[r2SCAN+SOC] Cu4AgAl in F-43m: formation energy from the elements = 0.00 eV atom⁻¹
[GFN1-xTB (tight binding)] Bi2MgTe4 in R-3m: G_VRH = 15.87 GPa, E_Hill = 43.67 GPa, c11 = 84.78 GPa, c12 = 37.00 GPa, c13 = 50.81 GPa, c33 = 83.45 GPa
[HSE06 hybrid DFT] NbLuO4 in Cmc21: bulk modulus = 111 GPa
[DFT-LDA] Ga2AlNSb2 in P3m1: D(E) averaged from about 0.2 eV below to about 0.2 eV above E_F = 0.220 states/eV per atom
[DFT (PBEsol)] kotulskite (PdTe) in P63/mmc, -1.2% biaxial strain in the (10-10) plane: electron-phonon resistivity at 300 K = 22.9 uOhm cm; vs experiment: unstrained PdTe (NiAs-type hexagonal, P63/mmc): resistivity 61.7 μΩ cm (single crystal, 300 K, four-probe resistivity)
[r2SCAN meta-GGA] Ca2RhNiZn in Imm2, at 6 GPa: distance from calcium to the furthest atom in its first coordination sphere = 3.439 Å, volume change = -6.861 %
[r2SCAN meta-GGA] NbVAu2 in P4/mmm, -1.5% biaxial strain in the (110) plane: unit-cell parameter a = 3.958 Å, length of lattice vector c = 4.120 Å, mass per unit volume = 13.85 g/cm3, average nearest-neighbor distance = 2.751 Å, minimum distance from V to its nearest neighbors = 2.751 Å, distance from vanadium to the furthest atom in its first coordination sphere = 2.856 Å
[HSE06 hybrid DFT] Cd2Ba in P6/mmm (remark: doubtful: it relaxed to a cell whose proportions differ from the given one's by over 8%): elastic Debye temperature θ_D = 120.7 K